According to LDA, B₂NSb in P6̄m2 has a ΔEf of 1.54 eV per atom.
At the PBEsol level, Sr2HfSnO6 in I4/m (on the lattice of Sr2TiSnO6) shows a theoretical energy gap of 4.88 eV.
According to LDA, PbMgS₂ in R3̄m has a ΔEf of -1.10 eV per atom.
At the PBE level, InAlPSb in R3m (uniaxially strained by +1% along [112̄0]) shows an energy difference ΔE with respect to the unstrained lattice of 0.653 meV/atom and a stress along the uniaxial loading direction (positive for tension) of 0.735 GPa.
According to WC, LiPt2In3 in R3m has a volume of 21.1 Å^3/atom.
According to HSEsol, Hf₂ZrSiO₈ in Pmm2 has a theoretical smallest direct gap of 3.225 eV.
According to SevenNet-0+D3(BJ) (machine-learned potential), La2YAlO6 in R-3 (remark: without LO-TO splitting) has a highest-frequency Γ mode without LO–TO splitting of 675 cm-1.
At the PBE level, Cd₃Mn₂Te₅ in R3̄m (remark: not the ground state; doubtful: it includes the strain energy of another functional's geometry) shows a ΔEf of -0.22 eV per atom.
At the PBE level, ZrSiC₂ in P6₃mc shows a ρ of 4.434 g cm⁻³, a mean nearest-neighbour distance of 1.984 Å, a length of lattice vector a of 3.314 Å, a c-axis lattice parameter of 11.29 Å and an average Zr-site bond length (4 nearest neighbors) of 2.154 Å.
According to PBE, V₈NiAg₂Cu in P4/mmm has a ΔEf of 0.10 eV per atom.
At the SevenNet-l3i5 (machine-learned potential) level, Sr₂RuTaO₆ in P4/mmm shows a minimum optical phonon frequency ω_min at the Γ point (imaginary modes negative) of 78.02 cm-1.
According to PBE, HfWTe₈ in P422 ((001) biaxial strain, ε = -2.25%) has a D(E) averaged from about 0.2 eV below to about 0.2 eV above EF of 0.288 states/eV per atom, an energy difference ΔE with respect to the unstrained lattice of 9.334 meV/atom and an avg. in-plane stress (+ = tension) of -2.323 GPa.
According to SevenNet-0 (machine-learned potential), GaAlAsSb in Pmm2 has a minimum optical phonon frequency ω_min at the Γ point (imaginary modes negative) of 78.40 cm-1.
At the PET-MAD-S 1.6+D3(BJ) (machine-learned potential) level, 33R-SiC (uniaxially strained by -0.5% along [11̄00]) shows a volume of 10.2 Å^3/atom. In experiments on unstrained SiC (P3m1), the volume is 10.33 Å³/atom (diffraction).
At the Stillinger-Weber (force field) level, CdZnTe2 in P-4m2 (+0.8% uniaxial strain along [001]) shows a volume of 31.1 Å^3/atom.
At the MACE-MPA-0 (machine-learned potential) level, Pt₃PdSi₄ in Pm ((010) biaxial strain, ε = +2%) shows an energy difference ΔE with respect to the unstrained lattice of 8.182 meV/atom and an avg. in-plane stress (+ = tension) of 4.262 GPa.
According to optB88-vdW, HfZrCl8 in P2 (+1.5% biaxial strain in the (001) plane) has an energy difference ΔE with respect to the unstrained lattice of 1.546 meV/atom and an avg. in-plane stress (+ = tension) of 0.589 GPa.
According to PET-OMat-S (machine-learned potential), NbWCN in Pmm2 (-1.5% biaxial strain in the (010) plane) has an energy difference ΔE with respect to the unstrained lattice of 12.43 meV/atom and an avg. in-plane stress (+ = tension) of -12.56 GPa.
According to PBE+D3(BJ), AlB₃N₂P₂ in P3m1 has a length of lattice vector a of 2.571 Å, a c-axis lattice parameter of 15.87 Å, a ρ of 2.729 g cm⁻³ and a mean nearest-neighbour distance of 1.837 Å.
At the GFN1-xTB (tight binding) level, Ti₄VN₅ in R3̄m ((112̄0) biaxial strain, ε = +0.75%) shows an energy difference ΔE with respect to the unstrained lattice of 1.137 meV/atom and an avg. in-plane stress (+ = tension) of 2.495 GPa.
At the EAM (force field) level, Fe₂Au₃Ni₃ in P4̄m2 (remark: without LO-TO splitting) shows a highest-frequency Γ mode without LO–TO splitting of 224 cm-1.
According to PET-OMat-S (machine-learned potential), WTiSi₂ in Pmc2₁ ((001) biaxial strain, ε = +3%) has a volume of 14.9 Å^3/atom.
At the MACE-MPA-0 (machine-learned potential) level, MnPdNi₂ in R3m (remark: not the ground state) shows a bulk modulus B0 of 136 GPa.
According to vdW-DF-cx, FeNiBr4 in C2/m has a D(E) averaged from about 0.2 eV below to about 0.2 eV above EF of 0.785 states/eV per atom, a DOS spin polarization near EF of -99.99 % and a highest spin magnetic moment among all atomic sites of 3.585 μB.